DFT results

At the MACE-MPA-0 (machine-learned potential) level, VNb4Ta3C2N6 (Cm) shows a volume per atom of 10.9 A^3/atom. According to revPBE+D3(BJ), periclase (MgO) has a volume per atom of 9.4 A^3/atom. Experiment gives it a volume of 9.34 Å³/atom (296 K, diffraction). At the PBE level, HfRb2I3Cl3 (Fmm2) shows a volume per atom of 39.8 A^3/atom. At the TPSS level, cubic CsHgCl3 (Pm-3m) shows a volume per atom of 31.3 A^3/atom. Experimentally, it has a volume of 32.20 Å³/atom (diffraction). According to PBEsol, Sc4As3P (Pm-3m) has a volume per atom of 19.4 A^3/atom. At the PBEsol level, GaSb (P4/nmm) (remark: doubtful: it relaxed to a cell whose proportions differ from the given one's by over 8%) shows a volume per atom of 23.8 A^3/atom. At the PET-MAD-S 1.6 (machine-learned potential) level, Zn4SeS2Te (Amm2) shows a volume per atom of 22.5 A^3/atom. At the vdW-DF2 level, WTeS (C2/m) shows a volume per atom of 25.3 A^3/atom. At the rigid-ion Morse (force field) level, TiO2 (P3221) shows a volume per atom of 19.2 A^3/atom. In experiments on TiO2 (P42/mnm), the volume is 10.38 Å³/atom (diffraction). At the SevenNet-0 (machine-learned potential) level, KI (Fm-3m) shows a volume per atom of 46.7 A^3/atom. Experimentally, it has a volume of 43.78 Å³/atom (diffraction). At the PBEsol level, Ga4P2AsSb (Cm) shows a volume per atom of 22.6 A^3/atom. According to MACE-MPA-0 (machine-learned potential), ZnSrOS (Cmcm) has a volume per atom of 18.1 A^3/atom. According to PET-OMAD-S (machine-learned potential), Al4PBi2Sb (P3m1) has a volume per atom of 28.0 A^3/atom. According to PBE+D3(BJ), Sb4S3Se3 (P2/m) has a volume per atom of 25.7 A^3/atom. At the SevenNet-0 (machine-learned potential) level, Al2B2P3Sb (P1) shows a volume per atom of 17.5 A^3/atom. According to PBE, In2Al2PAs2Sb (Pmm2) has a volume per atom of 27.1 A^3/atom. According to PET-OMat-S (machine-learned potential), Ga3Ti (Pm-3m) has a volume per atom of 16.0 A^3/atom. When Ga3Ti (I4/mmm) is measured, the volume is 15.75 Å³/atom (diffraction). According to r²SCAN, Pb4Se3S (Pm-3m) has a volume per atom of 28.8 A^3/atom. According to PET-MAD-S 1.6 (machine-learned potential), OsS2 (Pnnm) has a volume per atom of 15.6 A^3/atom. As measured, OsS2 (Pa-3) has a volume of 14.79 Å³/atom (diffraction). At the PBE level, SnLa2 (P63/mmc) shows a volume per atom of 32.3 A^3/atom. At the SevenNet-l3i5 (machine-learned potential) level, ScLuLa2O6 (R3) shows a volume per atom of 16.3 A^3/atom. At the PBE level, 2H-CuGaO2 shows a volume per atom of 11.4 A^3/atom. In experiments on CuGaO2 (R-3m), the volume is 11.32 Å³/atom (diffraction). According to SevenNet-l3i5 (machine-learned potential), fluorite-type NiSi2 has a volume per atom of 13.4 A^3/atom. In experiments on it, the volume is 13.17 Å³/atom (diffraction). According to PBE, CrHf2N3 (P-3m1) has a volume per atom of 10.7 A^3/atom. According to LDA, MnSiSb2 (P3m1) has a volume per atom of 25.3 A^3/atom. According to r²SCAN+D3(BJ), ZrS2 (P21/c) has a volume per atom of 20.3 A^3/atom. At the rev-vdW-DF2 level, SnSb2Te4 (R-3m) shows a volume per atom of 32.6 A^3/atom. In experiments on it, the volume is 31.94 Å³/atom (diffraction). According to LDA, AgTi (P4/nmm) has a volume per atom of 16.0 A^3/atom. As measured, AgTi (P4/mmm) has a volume of 17.17 Å³/atom (diffraction). According to PBEsol, AlInO3 (C2/m) has a volume per atom of 11.8 A^3/atom. At the LAK level, rock-salt ScN (Fm-3m) shows a volume per atom of 11.7 A^3/atom. Measurements on it find a volume of 11.39 Å³/atom (diffraction). According to PBEsol, AlSc2Ga3P5N (P31m) has a volume per atom of 20.0 A^3/atom. At the LDA level, Bi3SbSeTe5 (Cm) shows a volume per atom of 31.1 A^3/atom.